Calculated properties

Ni3V2O8 [Cmce] / vdW-DF2 / spin magnetic moment μ$_S$ on the nickel atom 1.51 μB; vs lab value: ordered moment 2.28 μB (single crystal, for Ni, 0.1 K, single-crystal neutron diffraction)